LDA+U run on O8TiVW2 [Immm, #71], +2.4% biaxial strain in the (001) plane (remark: not the ground state) finished: density of states within about 0.4 eV of the Fermi level = 0.271 states/eV per atom, spin polarisation near the Fermi level = 5.25 %, largest spin moment on one atom = 2.000 μB
GGA-PBE run on Ca4Te3Se [Pm-3m] finished: formation energy = -1.77 eV per atom
HSE06@PBE run on YInN2 [P4/nmm], +1.6% uniaxial strain along [110] finished: computed smallest direct gap = 1.884 eV
LDA run on CGeHfSn [R3m, #160] finished: density of states within about 0.2 eV of the Fermi level = 0.380 states/eV per atom
PBE+D3(BJ) run on SnS2 [Fd-3m] finished: energy relative to the P63mc structure = 4.56 meV/atom
GGA-PBE run on half-Heusler MnNiSb [F-43m, #216] finished: density of states within about 0.2 eV of the Fermi level = 0.241 states/eV per atom, mean Fermi velocity = 8.182 10⁵ m/s, spin polarisation near the Fermi level = 94.33 %, largest spin moment on one atom = 3.631 μB [observed: ordered moment 3.79 μB (for Mn, 15 K, polarized neutron scattering)]
PET-OMat-S+D3(BJ) (machine-learned potential) run on CaF2 [Fm-3m], +2% biaxial strain in the (001) plane finished: energy relative to the unstrained cell = 5.959 meV/atom, mean in-plane stress, positive in tension = 3.396 GPa
GGA-PBE run on B2 CuTi, on the lattice of TiRu finished: mean distance to the nearest neighbour = 2.668 Å, mean distance from the Cu site to its 8 nearest neighbours = 2.668 Å
GGA-PBE run on ordered NaCl0.5Br0.5 [R-3m, #166], +2% biaxial strain in the (10-10) plane, other dimensions held finished: computed smallest direct gap = 4.020 eV
GGA-PBEsol run on B6N5P [R3, #146], -3.6% biaxial strain in the (0001) plane finished: static dielectric constant = 7.6
MACE-MPA-0 (machine-learned potential) run on N2NbV [P321, #150] finished: elastic constant C44 = 71.17 GPa
GGA-PBEsol run on hexagonal GaInO3 finished: hole mass (harmonic mean over directions) = 1.561 m_e
GGA-PBEsol run on cubic CoSe2 [Pa-3, #205] finished: density = 7.644 g/cm³, mean distance to the nearest neighbour = 2.371 Å, lattice constant a = 5.733 Å, mean distance from the Co site to its 6 nearest neighbours = 2.371 Å [observed: density 7.1618 g/cm³ (300 K), a = 5.859 Å]
PET-OMat-S (machine-learned potential) run on chalcopyrite InLiS2 [I-42d, #122] (remark: without LO-TO splitting) finished: highest zone-center phonon frequency = 357 cm⁻¹ [observed: InLiS2 (Pna21): highest zone-centre phonon 400.4 cm⁻¹ (single crystal, polarized infrared reflectivity fit)]
PET-OMAD-S (machine-learned potential) run on InSb [C2/m, #12] finished: bulk modulus = 49 GPa [observed: InSb (zincblende, F-43m): bulk modulus 47 GPa]
PBEsol+D3(BJ) run on β-InSe [P63/mmc] (remark: without LO-TO splitting) finished: highest zone-center phonon frequency = 237 cm⁻¹ [observed: highest zone-centre phonon 227 cm⁻¹ (micro-Raman at room temperature)]
HSE06@PBE run on WMoSe2Te2 [P-6m2], +1.2% biaxial strain in the (0001) plane (remark: doubtful: the step to a band edge, which was taken from another method's bands, may not hold here) finished: computed band gap = 0.91 eV
GGA-PBE run on VWSe2Te2 [P3m1] (remark: doubtful: it includes the strain energy of another functional's geometry) finished: formation energy = -0.35 eV per atom
GGA-PBE run on rock-salt CHf, +1% uniaxial strain along [001] finished: lowest optical phonon at the zone centre (negative if imaginary) = 397.2 cm⁻¹
GGA-PBEsol run on BrCl2Cs3 [Immm, #71], -3.6% uniaxial strain along [100] finished: lattice constant a = 4.764 Å, lattice constant b = 7.023 Å, lattice constant c = 15.22 Å, density = 3.584 g/cm³, mean distance to the nearest neighbour = 3.441 Å, shortest distance from Br to its first shell of neighbours = 3.511 Å
GGA-PBEsol run on In3Na5O4 [I4/mmm, #139] finished: density of states within about 0.4 eV of the Fermi level = 0.347 states/eV per atom
GGA-PBE run on VMo4 [Fmmm] finished: density of states within about 0.2 eV of the Fermi level = 0.555 states/eV per atom
SevenNet-l3i5+D3(BJ) (machine-learned potential) run on ordered Cd0.25Hg0.25Zn0.5S [P3m1, #156] finished: volume = 22.5 Å³ per atom
LDA run on AsBrGa2 [P-6m2, #187] finished: computed smallest direct gap = 0.225 eV
r²SCAN run on ordered In0.4Ga0.2Al0.4P [R3m, #160], +3.6% uniaxial strain along [1-100], other dimensions held (remark: without LO-TO splitting) finished: highest zone-center phonon frequency = 448 cm⁻¹
GGA-PBE run on CCr2NSc6 [Fm-3m, #225] finished: computed band gap = 0.00 eV
LDA run on AsMgPSi [R3m, #160] finished: volume = 21.9 Å³ per atom
LDA run on ordered CoGe0.25Si0.75 [R3, #146] finished: formation energy = -0.65 eV per atom
MACE-MPA-0 (machine-learned potential) run on Bi2O6PbSn [R3, #146] finished: elastic constant C11 = 103.9 GPa, elastic constant C12 = 113.2 GPa, elastic constant C13 = 59.30 GPa, elastic constant C33 = 78.94 GPa, elastic constant C44 = 18.59 GPa
LDA run on Mo3S8Ta [P-6m2, #187], +4.5% uniaxial strain along [0001], other dimensions held finished: computed band gap = 0.00 eV
GGA-PBE run on LuNi12P7Sc [P-6, #174] finished: net magnetic moment = 0.00 μB per atom
GGA-PBEsol run on Ni6SbSe2 [I4mm] finished: formation energy = -0.24 eV per atom